DFT results

Task: estimate the GGA-PBEsol result for Al₄GaInN₁₂Sc₆ (space group P-1).
Answer: crystal density 4.939 g/cc, average nearest-neighbor distance 2.113 Å, lattice constant a 6.179 Å, cell length b 6.834 Å, lattice parameter c 6.844 Å and mean interatomic distance between indium and its 6 nearest neighbouring atoms 2.229 Å

Q: What does GGA-PBE give for AlIn₂N₆Sc₂Y (space group C2)?
A: The crystal density is 5.963 g/cc, the average nearest-neighbor distance is 2.190 Å, the lattice constant a is 5.598 Å, the cell length b is 9.769 Å, the lattice parameter c is 5.574 Å and the lattice angle β of the conventional cell is 108.4 degrees.

Experimentally, AsMnRu (P-62m) has a = 6.516, c = 3.614 Å (diffraction).
Q: What does GGA-PBE give for AsMnRu (space group P-62m)?
A: The crystal density is 8.624 g/cc, the average nearest-neighbor distance is 2.522 Å, the lattice constant a is 6.529 Å, the lattice parameter c is 3.614 Å and the mean interatomic distance between ruthenium and its 4 nearest neighbouring atoms is 2.465 Å.

Q: What does GGA-PBE give for InGaAl2Se6 (space group R3)?
A: The crystal density is 5.199 g/cc, the average nearest-neighbor distance is 2.579 Å, the lattice constant a is 6.637 Å, the lattice parameter c is 17.89 Å, the mean interatomic distance between gallium and its 6 nearest neighbouring atoms is 2.644 Å and the mean interatomic distance between indium and its 6 nearest neighbouring atoms is 2.775 Å.